Calculated properties

## AsGaAl2N4 (space group Pm)
MACE-MPA-0 (machine-learned potential) results
volume per atom: 12.2 Å³/atom

## In4Pt (space group Im-3m)
r2SCAN results
volume per atom: 25.2 Å³/atom

## AlNbO4 (aluminum niobate) (space group P-4m2)
revPBE results
volume per atom: 10.2 Å³/atom

## InN (indium nitride) (space group P63/mmc)
TPSS results
volume per atom: 13.2 Å³/atom
expt.: InN (P63mc): volume = 15.39 Å³/atom (diffraction)

## Al2GaInN4 (space group P3m1), uniaxially strained by -1% along [1-100]
PET-OMAD-S (machine-learned potential) results
volume per atom: 11.8 Å³/atom

## Al12Zr3Sc (space group P4mm)
MACE-MPA-0 (machine-learned potential) results
volume per atom: 17.2 Å³/atom

## TiSnBa2O6 (space group P4/mmm), (001) biaxial strain, ε = +0.8%
PBE results
volume per atom: 14.0 Å³/atom

## Cu2Mg (space group Fd-3m)
PET-MAD-S 1.6 (machine-learned potential) results
volume per atom: 14.0 Å³/atom
expt.: volume = 14.42 Å³/atom (diffraction)

## Ni2TiCoGe4 (space group Pm), (100) biaxial strain, ε = +3%
PET-OMAD-S (machine-learned potential) results
volume per atom: 14.2 Å³/atom

## In2CdGeO6 (space group P-6m2)
r2SCAN results
volume per atom: 13.0 Å³/atom

## SnSSe (space group P2/m)
r2SCAN+D3(BJ)-ATM results
volume per atom: 25.0 Å³/atom

## Cd3MgS4 (space group Amm2)
PBE results
volume per atom: 25.3 Å³/atom

## NbTaB2 (space group Amm2), uniaxially strained by +3% along [100]
PET-MAD-S 1.6 (machine-learned potential) results
volume per atom: 11.6 Å³/atom

## AlTi4SiC2 (space group Pm), at 5 gigapascals
PBEsol results
volume per atom: 12.7 Å³/atom

## BaCd (space group Pm-3m)
PBE results
volume per atom: 38.2 Å³/atom

## Ni3Mn (space group Pm-3m), (110) biaxial strain, ε = -1.6%
MACE-MPA-0 (machine-learned potential) results
volume per atom: 11.2 Å³/atom
expt.: unstrained Ni3Mn (Pm-3m): volume = 11.60 Å³/atom (diffraction)